Calculated properties

Within WC, Ti2Sn (space group P63/mmc) is found to have a computed band-gap energy of 0.00 eV.

Within DFT (PBEsol), FeCu4S4 (space group I-42m) (remark: without LO-TO splitting) is found to have a highest Γ-point phonon frequency of 376 cm-1.

Within DFT (PBEsol), CaLaAg2 (space group Fm-3m) is found to have a mean atomic volume of 25.3 Å³ per atom.

Rb2AuF (space group R-3m) was studied in vdW-DF2, where its computed band-gap energy equals 1.68 eV.

Within DFT (r2SCAN), Na2O (space group Pnma) is found to have a heat of formation of -1.30 eV atom⁻¹. Experimentally, Na2O (Fm-3m) has a formation enthalpy of -99.45 kcal/mol (291 K).

Ba2VO4 (space group I4/mmm) (+3% (100) biaxial strain) was studied in DFT (r2SCAN), where its largest local magnetic moment (spin contribution) equals 0.854 μB, its total energy per atom referenced to zero strain equals 14.90 meV per atom and its mean in-plane stress σ_∥ (positive = tensile) equals 4.835 GPa.

Within PET-OMAD-S (machine-learned potential), CsYMgSe3 (space group Cmcm) is found to have a mean atomic volume of 30.5 Å³ per atom.

Within HSE06+D3(BJ), InGaS3 (space group Cmc21) is found to have a computed band-gap energy of 2.86 eV. Experimentally, InGaS3 (P61) has a band gap of 2.73 eV (imaging spectroscopic ellipsometry).

Within DFT (PBEsol), MnIrCo4 (space group F-43m) is found to have a bulk elastic modulus of 236 GPa.

Within MACE-MPA-0 (machine-learned potential), Lu2TeH4 (space group R-3m) is found to have a heat of formation of -0.82 eV atom⁻¹.

Within DFT (r2SCAN), NbMo3 (space group Fm-3m) is found to have an a-axis lattice constant of 6.368 angstrom, a theoretical density of 9.795 g/cm3 and a nearest-neighbor distance averaged over all atoms of 2.757 angstrom.

ordered Si0.5Ge0.5O2 (space group Cc) (-0.8% (001) biaxial strain) was studied in DFT (PBEsol), where its total energy per atom referenced to zero strain equals 0.398 meV per atom and its mean in-plane stress σ_∥ (positive = tensile) equals -0.510 GPa.